{"compound": "ordered Zn0.5Mg0.5O", "space_group": "P4/nmm, No. 129", "method": "DFT (PBE)", "remark": "doubtful", "c lattice constant [Å]": 13.88}
{"compound": "ordered YTa0.5Nb0.5O4", "space_group": "P-4m2, No. 115", "system": "ε_biax = -1.5% in the (100) plane", "method": "DFT (PBEsol)", "c lattice constant [Å]": 10.80, "ρ [g/cm^3]": 5.626, "avg. NN distance rNN [Å]": 1.996, "shortest bond length from O to its first coordination sphere [Å]": 1.940, "distance from O to its farthest first-shell neighbor [Å]": 2.139, "strain perpendicular to the (100) plane [%]": 0.997}
{"compound": "ordered ZrS0.5Se1.5", "space_group": "P3m1, No. 156", "method": "PBE+D3(BJ)", "remark": "doubtful", "c lattice constant [Å]": 12.42}
{"compound": "defect chalcopyrite Ga2HgSe4", "system": "ε_biax = -1% in the (110) plane", "method": "r2SCAN meta-GGA", "c lattice constant [Å]": 10.74, "ρ [g/cm^3]": 6.026, "avg. NN distance rNN [Å]": 2.453, "shortest bond length from Ga to its first coordination sphere [Å]": 2.414, "distance from Ga to its farthest first-shell neighbor [Å]": 2.422, "strain perpendicular to the (110) plane [%]": 0.690, "experiment": "unstrained Ga2HgSe4 (defect chalcopyrite, I-4): a = 5.715, c = 10.78 Å (298 K), density = 6.18 g/cm³"}
{"compound": "Ga2SeS", "space_group": "P-6m2", "system": "-0.8% uniaxial strain along [11-20]", "method": "PBE+D3(BJ)", "c lattice constant [Å]": 15.68, "ρ [g/cm^3]": 4.516, "avg. NN distance rNN [Å]": 2.413, "shortest bond length from Ga to its first coordination sphere [Å]": 2.375, "distance from Ga to its farthest first-shell neighbor [Å]": 2.459, "mean transverse strain ε_trans [%]": 0.193}
{"compound": "SnGeS4", "space_group": "I-4", "system": "+1.6% uniaxial strain along [100]", "method": "DFT (PBEsol)", "c lattice constant [Å]": 9.270, "ρ [g/cm^3]": 3.443, "avg. NN distance rNN [Å]": 2.255, "shortest bond length from S to its first coordination sphere [Å]": 2.222, "distance from S to its farthest first-shell neighbor [Å]": 2.419, "mean transverse strain ε_trans [%]": -0.297}
{"compound": "MnBi2Te4", "space_group": "R-3m", "system": "-1.5% uniaxial strain along [11-20]", "method": "PBE+D3(BJ)", "c lattice constant [Å]": 40.58, "ρ [g/cm^3]": 7.697, "avg. NN distance rNN [Å]": 2.964, "shortest bond length from Te to its first coordination sphere [Å]": 2.872, "distance from Te to its farthest first-shell neighbor [Å]": 3.043, "mean transverse strain ε_trans [%]": 0.482, "experiment": "unstrained MnBi2Te4 (R-3m): a = 4.314, c = 40.741 Å"}
{"compound": "ScSrB4C4", "space_group": "P4/m, No. 83", "system": "-1% uniaxial deformation along [110]", "method": "DFT (PBEsol)", "c lattice constant [Å]": 3.584, "ρ [g/cm^3]": 3.657, "avg. NN distance rNN [Å]": 1.746, "shortest bond length from Sc to its first coordination sphere [Å]": 2.642, "distance from Sc to its farthest first-shell neighbor [Å]": 2.728, "mean transverse strain ε_trans [%]": 0.238}
{"compound": "GaInNAs", "space_group": "R3m, No. 160", "system": "-3% uniaxial deformation along [11-20]", "method": "DFT (PBEsol)", "c lattice constant [Å]": 19.98, "ρ [g/cm^3]": 6.155, "avg. NN distance rNN [Å]": 2.220, "shortest bond length from In to its first coordination sphere [Å]": 2.175, "distance from In to its farthest first-shell neighbor [Å]": 2.175, "mean transverse strain ε_trans [%]": 0.877}
{"compound": "BiPt2", "space_group": "P4/nmm, No. 129", "system": "ε_biax = -1% in the (100) plane", "method": "DFT (PBE)", "c lattice constant [Å]": 7.386, "ρ [g/cm^3]": 16.59, "avg. NN distance rNN [Å]": 2.828, "shortest bond length from Pt to its first coordination sphere [Å]": 2.784, "distance from Pt to its farthest first-shell neighbor [Å]": 2.924, "strain perpendicular to the (100) plane [%]": 1.746}
{"compound": "CuCo", "space_group": "P-6m2, No. 187", "system": "ε_biax = +0.8% in the (10-10) plane", "method": "DFT (PBE)", "c lattice constant [Å]": 4.298, "ρ [g/cm^3]": 8.771, "avg. NN distance rNN [Å]": 2.487, "shortest bond length from Cu to its first coordination sphere [Å]": 2.487, "distance from Cu to its farthest first-shell neighbor [Å]": 2.592, "strain perpendicular to the (10-10) plane [%]": -0.606}
{"compound": "Hg2Th", "space_group": "P6_3/mmc, No. 194", "system": "ε_biax = -1.2% in the (10-10) plane", "method": "r2SCAN meta-GGA", "c lattice constant [Å]": 7.508, "ρ [g/cm^3]": 13.72, "avg. NN distance rNN [Å]": 2.981, "shortest bond length from Hg to its first coordination sphere [Å]": 2.870, "distance from Hg to its farthest first-shell neighbor [Å]": 3.625, "strain perpendicular to the (10-10) plane [%]": 1.169, "experiment": "unstrained Hg2Th (CaIn2 type, P63/mmc): a = 4.822, c = 7.438 Å"}
{"compound": "NbTiBa2O6", "space_group": "P4/mmm, No. 123", "system": "+1% uniaxial deformation along [100]", "method": "DFT (PBE)", "c lattice constant [Å]": 8.147, "ρ [g/cm^3]": 6.199, "avg. NN distance rNN [Å]": 2.198, "shortest bond length from Ti to its first coordination sphere [Å]": 2.038, "distance from Ti to its farthest first-shell neighbor [Å]": 2.063, "mean transverse strain ε_trans [%]": -0.242}
{"compound": "MoZrN2", "space_group": "R-3m, No. 166", "system": "+4.5% uniaxial deformation along [1-100]", "method": "DFT (PBE)", "c lattice constant [Å]": 14.79, "ρ [g/cm^3]": 7.978, "avg. NN distance rNN [Å]": 2.224, "shortest bond length from Zr to its first coordination sphere [Å]": 2.237, "distance from Zr to its farthest first-shell neighbor [Å]": 2.280, "mean transverse strain ε_trans [%]": -1.737}
{"compound": "VW4Si10", "space_group": "I4/mmm", "system": "-1% biaxial strain in the (100) plane", "method": "DFT (PBE)", "c lattice constant [Å]": 38.90, "ρ [g/cm^3]": 8.857, "avg. NN distance rNN [Å]": 2.566, "shortest bond length from Si to its first coordination sphere [Å]": 2.462, "distance from Si to its farthest first-shell neighbor [Å]": 2.640, "strain perpendicular to the (100) plane [%]": 0.701}
{"compound": "Mn2Te3", "space_group": "R-3c", "system": "-0.8% biaxial strain in the (0001) plane", "method": "DFT (PBEsol)", "remark": "doubtful", "c lattice constant [Å]": 17.29, "avg. NN distance rNN [Å]": 2.627, "shortest bond length from Te to its first coordination sphere [Å]": 2.627}
{"compound": "Li2Ba", "space_group": "P6/mmm, No. 191", "method": "r2SCAN meta-GGA", "remark": "doubtful", "c lattice constant [Å]": 4.500}
{"compound": "NbZrHfN3", "space_group": "P-3m1, No. 164", "system": "-2% uniaxial deformation along [11-20]", "method": "DFT (PBE)", "c lattice constant [Å]": 15.77, "ρ [g/cm^3]": 9.809, "avg. NN distance rNN [Å]": 2.232, "shortest bond length from Zr to its first coordination sphere [Å]": 2.270, "distance from Zr to its farthest first-shell neighbor [Å]": 2.307, "mean transverse strain ε_trans [%]": 0.621}
{"compound": "InGa2AlSb4", "space_group": "R3m", "system": "-3% uniaxial strain along [11-20]", "method": "DFT (PBEsol)", "c lattice constant [Å]": 43.42, "ρ [g/cm^3]": 5.354, "avg. NN distance rNN [Å]": 2.665, "shortest bond length from Ga to its first coordination sphere [Å]": 2.648, "distance from Ga to its farthest first-shell neighbor [Å]": 2.680, "mean transverse strain ε_trans [%]": 0.755}
{"compound": "tetragonal HgCu2I4", "system": "ε_biax = +2.4% in the (100) plane", "method": "r2SCAN meta-GGA", "c lattice constant [Å]": 12.92, "ρ [g/cm^3]": 5.826, "avg. NN distance rNN [Å]": 2.654, "shortest bond length from I to its first coordination sphere [Å]": 2.618, "distance from I to its farthest first-shell neighbor [Å]": 2.865, "strain perpendicular to the (100) plane [%]": -2.858, "experiment": "unstrained HgCu2I4 (I-42m): a = 6.07, c = 12.15 Å (powder); unstrained HgCu2I4 (tetragonal (red), I-42m): density = 6.116 g/cm³"}
{"compound": "ordered Cd0.5Zn0.5O", "space_group": "P-4m2, No. 115", "system": "-1.5% uniaxial deformation along [100]", "method": "DFT (PBEsol)", "c lattice constant [Å]": 4.970, "ρ [g/cm^3]": 6.295, "avg. NN distance rNN [Å]": 2.033, "shortest bond length from Cd to its first coordination sphere [Å]": 2.187, "distance from Cd to its farthest first-shell neighbor [Å]": 2.189, "mean transverse strain ε_trans [%]": 0.556}
{"compound": "Mg2Pt3O8", "space_group": "R-3m", "system": "+3% biaxial strain in the (10-10) plane", "method": "DFT (PBEsol)", "c lattice constant [Å]": 14.95, "ρ [g/cm^3]": 8.005, "avg. NN distance rNN [Å]": 2.042, "shortest bond length from O to its first coordination sphere [Å]": 2.000, "distance from O to its farthest first-shell neighbor [Å]": 2.265, "strain perpendicular to the (10-10) plane [%]": -2.167}
{"compound": "PtTe2", "space_group": "P-3m1", "system": "+2% biaxial strain in the (10-10) plane", "method": "PBE+D3(BJ)", "c lattice constant [Å]": 5.203, "ρ [g/cm^3]": 10.06, "avg. NN distance rNN [Å]": 2.699, "shortest bond length from Te to its first coordination sphere [Å]": 2.699, "distance from Te to its farthest first-shell neighbor [Å]": 2.722, "strain perpendicular to the (10-10) plane [%]": -1.389, "experiment": "unstrained PtTe2 (CdI2 type, P-3m1): a = 4.01, c = 5.201 Å, density = 9.8 g/cm³ (single crystal, slightly Pt-deficient, trace S, hydrostatic weighing)"}
{"compound": "Co3Ni4Cu", "space_group": "P3m1", "system": "-1% biaxial strain in the (10-10) plane", "method": "DFT (PBEsol)", "c lattice constant [Å]": 15.93, "ρ [g/cm^3]": 9.498, "avg. NN distance rNN [Å]": 2.417, "shortest bond length from Cu to its first coordination sphere [Å]": 2.432, "distance from Cu to its farthest first-shell neighbor [Å]": 2.504, "strain perpendicular to the (10-10) plane [%]": 0.808}